| compound | space group | case | functional | result | experimental value |
|---|---|---|---|---|---|
| hcp Ru | - | - | DFT (PBEsol) | density of states within about 0.2 eV of the Fermi energy 0.763 states/eV per atom; average v_F 6.996 10⁵ m/s; G_VRH 214.8 GPa; Hill-averaged Young's modulus 534.8 GPa; C11 627.9 GPa; C12 208.8 GPa | shear modulus = 172.6 GPa, Young's modulus = 414 GPa (annealed), C11 = 562.6 GPa (hcp, single crystal, 298 K, adiabatic), C12 = 188 GPa |
| fluorite-type CoSi2 | Fm-3m | [001] axis strained uniaxially by -2% | RPBE | density of states within about 0.2 eV of the Fermi energy 0.356 states/eV per atom; average v_F 7.233 10⁵ m/s; direction-averaged ω_p 6.293 eV; unscreened plasma energy in the basal plane 6.357 eV; free-carrier plasma energy in the c direction 6.161 eV; (ρλ)_avg over directions 9.390 10⁻¹⁶ Ω m² | unstrained CoSi2 (Fm-3m): plasma energy = 5.8 eV (optical) |
| AuIn2Sn intermetallic | P-6m2 | - | r2SCAN+SOC | density of states within about 0.2 eV of the Fermi energy 0.442 states/eV per atom | - |
| NaCl-type LaTe | - | - | DFT (PBE) | density of states within about 0.2 eV of the Fermi energy 0.726 states/eV per atom; average v_F 6.165 10⁵ m/s; direction-averaged ω_p 4.788 eV; (ρλ)_avg over directions 14.13 10⁻¹⁶ Ω m² | - |
| HfZr2C3 (hafnium zirconium carbide) | P-3m1 | fixed HfTa2C3 cell | DFT (PBE) | density of states within about 0.2 eV of the Fermi energy 0.136 states/eV per atom | - |
| cubic NbC | - | [001] axis strained uniaxially by +1.5% | DFT-LDA | density of states within about 0.2 eV of the Fermi energy 0.361 states/eV per atom; average v_F 8.150 10⁵ m/s; direction-averaged ω_p 7.569 eV; unscreened plasma energy in the basal plane 7.606 eV; free-carrier plasma energy in the c direction 7.495 eV; (ρλ)_avg over directions 7.065 10⁻¹⁶ Ω m² | - |
| ZrTaNb2N4 (zirconium tantalum niobium nitride) | P-6m2 | - | DFT (PBEsol) | density of states within about 0.2 eV of the Fermi energy 0.217 states/eV per atom; G_VRH 199.8 GPa; Hill-averaged Young's modulus 497.4 GPa; C11 600.5 GPa; C12 200.9 GPa; C13 167.4 GPa | - |
| TiC2 (titanium carbide) | P6/mmm | - | WC | density of states within about 0.2 eV of the Fermi energy 0.338 states/eV per atom; average v_F 4.814 10⁵ m/s | - |
| hcp Y | P63/mmc | - | DFT (PBE) | density of states within about 0.2 eV of the Fermi energy 1.968 states/eV per atom; average v_F 2.603 10⁵ m/s | - |
| NbMo2 intermetallic | I4/mmm | - | rev-vdW-DF2 | density of states within about 0.2 eV of the Fermi energy 0.518 states/eV per atom; average v_F 7.475 10⁵ m/s | - |
| CrB-type NbB | Cmcm | - | DFT (PBE) | density of states within about 0.2 eV of the Fermi energy 0.234 states/eV per atom; average v_F 6.002 10⁵ m/s | - |
| TiWRuCu intermetallic | P4mm | - | r2SCAN meta-GGA | density of states within about 0.2 eV of the Fermi energy 0.393 states/eV per atom; average v_F 4.096 10⁵ m/s; direction-averaged ω_p 3.638 eV; unscreened plasma energy in the basal plane 4.165 eV; free-carrier plasma energy in the c direction 2.242 eV; (ρλ)_avg over directions 17.16 10⁻¹⁶ Ω m² | - |